Calculated properties

Au2In [I4/mmm, No. 139] was studied in PBEsol, where its formation energy equals -0.16 eV/atom.
SrPbV2O8 [P-3, No. 147] (keeping the SrGeV2O8 lattice) was studied in HSE06, where its calculated band gap equals 4.20 eV.
Within rVV10, ordered NbS1.75Se0.25 [Cm, No. 8] is found to have a density of states within about 0.4 eV of the Fermi level of 0.708 states/eV per atom, a shear modulus (Hill average) of 19.93 GPa, a Young's modulus (Hill average) of 52.87 GPa and a Poisson's ratio (Hill average) of 0.326.
W3Al [Pm-3n] was studied in PBEsol, where its Poisson's ratio (Hill average) equals 0.264, its longitudinal speed of sound in a polycrystal equals 5.470 km/s, its transverse speed of sound in a polycrystal equals 3.098 km/s and its elastic Debye temperature equals 413.8 K.
SrMnSnSb [Cmcm, No. 63] was studied in vdW-DF-cx, where its calculated band gap equals 0.00 eV.
Within PBEsol, HfSiO4 [I4_1/amd, No. 141] (+3% equibiaxial strain in (001)) is found to have a lowest optical phonon at the zone centre (negative if imaginary) of 154.1 cm⁻¹, a mean lattice thermal conductivity at 300 K of 13.96 W/(m K), a lattice thermal conductivity across the c axis at 300 K of 12.20 W/(m K), a lattice thermal conductivity along the c axis at 300 K of 17.48 W/(m K) and a mean lattice thermal conductivity at 300 K with a single isotope of each element of 14.04 W/(m K). As measured, unstrained HfSiO4 (I41/amd) has a thermal conductivity of 13.3 W/(m K) (polycrystal, 97.6% dense, 303 K, laser flash and hot disk) and a thermal conductivity of 11 W/(m K) (polycrystal, 295 K).
Ti3S3Se2Te [R3] (+1.2% uniaxial strain along [0001]) was studied in AM05, where its calculated band gap equals 0.00 eV.
Within LDA, CrNi2Ag [P4/mmm, No. 123] (under 5 GPa pressure) is found to have a density of states within about 0.2 eV of the Fermi level of 0.862 states/eV per atom and a mean Fermi velocity of 3.423 10⁵ m/s.
HfNbCS [P-6m2, No. 187] was studied in r2SCAN+SOC, where its density of states within about 0.2 eV of the Fermi level equals 0.325 states/eV per atom.
Within PET-MAD-S 1.6 (machine-learned potential), BaLaF5 [C2/c, No. 15] is found to have a lowest optical phonon at the zone centre (negative if imaginary) of 27.29 cm⁻¹.
Within r2SCAN, Pt2Zn2Sn [P-3m1] is found to have a resistivity at 300 K of 14.6 μΩ cm.
Within r2SCAN, hexagonal close-packed Zr (strained +4.5% in shear between [11-20] and [0001]) is found to have a mean distance to the nearest neighbour of 3.133 Å, a shortest distance from Zr to its first shell of neighbours of 3.133 Å and a longest distance from Zr to its first shell of neighbours of 3.251 Å.